Calculated properties

Ga3PAs2 in P3m1 (-0.75% biaxial strain in the (0001) plane) was studied in DFT-PBE, where its energy relative to the unstrained cell equals 1.265 meV/atom and its mean in-plane stress, positive in tension equals -1.212 GPa.
SnPbAg2Se4 in I-4, #82 (+1.12% shear strain between [110] and [001]) was studied in PBE+D3(BJ), where its energy relative to the unstrained cell equals -0.948 meV/atom and its shear stress equals -0.353 GPa.
AgCo in P-6m2, #187 (-3% uniaxial strain along [11-20], other dimensions held) was studied in DFT-PBE, where its density of states within about 0.2 eV of the Fermi level equals 0.976 states/eV per atom, its mean Fermi velocity equals 3.434 10⁵ m/s, its spin polarisation near the Fermi level equals -70.00 %, its largest spin moment on one atom equals 1.799 μB, its energy relative to the unstrained cell equals 10.79 meV/atom and its uniaxial stress, positive in tension equals -8.100 GPa.
Al4P3As in R3m, #160 was studied in BLYP, where its lowest optical phonon at the zone centre (negative if imaginary) equals 76.38 cm⁻¹.
wurtzite BeS in P63mc was studied in PBE+D2, where its bulk modulus equals 99 GPa. In experiments on BeS (F-43m), the bulk modulus is 105 GPa.
Within PBE+D3(BJ), TaMo3S8 in P-6m2 (+1.5% biaxial strain in the (0001) plane) is found to have a volume of 18 Å³/atom.
bismuth arsenide in R3m, #160 was studied in PET-OMAD-S (machine-learned potential), where its lowest optical phonon at the zone centre (negative if imaginary) equals 103.3 cm⁻¹.
Within vdW-DF-cx, NaLi4F5 in I4/mmm, #139 (+1.12% shear strain between [001] and [100]) is found to have a mean electron effective mass of 0.79 m_e.
SnSi4C5 in P3m1, #156 was studied in GFN1-xTB (tight binding) (remark: without LO-TO splitting), where its highest zone-center phonon frequency equals 877 cm-1.
Within DFT-PBEsol, rock-salt NaCl in Fm-3m, #225 is found to have a mean electronic relative permittivity of 2.568, a long-wavelength refractive index (mean over directions) of 1.603 and a birefringence (extraordinary less ordinary index) of 0.000. Experimentally, it has an electronic permittivity of 2.25 (NaCl structure, square of refractive index) and a refractive index of 1.52 (IR window material).
Within PET-MAD-S 1.6 (machine-learned potential), HfSnS4 in P-4m2 is found to have a volume of 22 Å³/atom.
Within DFT-PBEsol, ZrCo2PbO6 in P4/mmm, #123 is found to have a volume of 10 Å³/atom.
La2NP in R-3m, #166 (-4.5% biaxial strain in the (0001) plane, other dimensions held) was studied in DFT-PBE, where its mean Fermi velocity equals 3.516 10⁵ m/s, its energy relative to the unstrained cell equals 66.50 meV/atom and its mean in-plane stress, positive in tension equals -11.11 GPa.
Zr2LaKO6 in I-42m, #121 (+2.4% biaxial strain in the (001) plane) was studied in DFT (r2SCAN), where its mean electron effective mass equals 1.28 m_e.
cadmium difluoride in P3_121, #152 was studied in DFT-PBEsol, where its hole mass (harmonic mean over directions) equals 1.695 m_e.
Within optB88-vdW, LaCN2Cl in P2_1/m, #11 (+1.5% biaxial strain in the (001) plane) (remark: doubtful) is found to have a mean electron effective mass of 2.72 m_e.
Within MS2, Si2GeSn in P-4m2, #115 (-1% biaxial strain in the (001) plane) is found to have an energy relative to the unstrained cell of 2.142 meV/atom and a mean in-plane stress, positive in tension of -1.375 GPa.
gamma-trigermanium tetranitride in Fd-3m, #227 was studied in HSE06@PBE, where its calculated band gap equals 3.3 eV.
Within rev-vdW-DF2, Ge2ScGaTe5 in R3m, #160 (remark: doubtful) is found to have a lattice constant c of 52.41 Å.
Hf2Ge in I4/mcm, #140 (-2% biaxial strain in the (001) plane) was studied in DFT-PBE (remark: doubtful), where its energy relative to the unstrained cell equals 15.22 meV/atom.
Within PET-OMat-S+D3(BJ) (machine-learned potential), InSbSeTe2 in R3m is found to have a volume of 29 Å³/atom.
NbTa3N4O4 in Cm, #8 was studied in LDA+U, where its volume equals 13 Å³/atom.
PbK2As2 in Ibam, #72 was studied in PET-OMAD-S (machine-learned potential) (remark: without LO-TO splitting), where its highest zone-center phonon frequency equals 191 cm-1.
PbTlBr3 in Pm-3m, #221 was studied in SevenNet-l3i5 (machine-learned potential), where its shear modulus (Hill average) equals 6.82 GPa, its Young's modulus (Hill average) equals 18.27 GPa, its elastic constant C11 equals 44.80 GPa, its elastic constant C12 equals 5.93 GPa, its elastic constant C44 equals 2.77 GPa and its Poisson's ratio (Hill average) equals 0.339.
Al4GaYN6 in Cm, #8 (+1.5% biaxial strain in the (100) plane) was studied in DFT-PBE (remark: doubtful), where its hole mass (harmonic mean over directions) equals 1.717 m_e.
Within PET-OMat-S (machine-learned potential), PdPtCs4 in R-3m, #166 is found to have a volume of 49 Å³/atom.
Within PBE+D3(BJ), NbVS2Se2 in P3m1 (at 1.5 GPa) is found to have a volume of 18 Å³/atom.
Cr4CN3 in Pm-3m (at 7.5 GPa) was studied in PET-OMat-S (machine-learned potential), where its shear modulus (Hill average) equals 117.4 GPa, its Young's modulus (Hill average) equals 304.6 GPa, its elastic constant C11 equals 490.0 GPa, its elastic constant C12 equals 130.8 GPa, its elastic constant C44 equals 87.75 GPa and its Poisson's ratio (Hill average) equals 0.297.
A sheet of BiSbSe3 was studied in PBE+D3(BJ) (remark: without LO-TO splitting), where its highest zone-center phonon frequency equals 202 cm-1.
Within HSE06@PBE, BaSrZr2O6 in Pmm2 is found to have a calculated smallest direct gap of 5.451 eV.
Ca2P in R-3m was studied in DFT (LDA), where its density of states within about 0.2 eV of the Fermi level equals 0.639 states/eV per atom and its mean Fermi velocity equals 2.838 10⁵ m/s.
ZnMgO2 in C2/m, #12 (at 5 GPa) was studied in r2SCAN+D3(BJ)-ATM, where its calculated band gap equals 3.2 eV. As measured, Mg0.5Zn0.5O (alloy) has a band gap of 4.5 eV (film, metastable solid solution).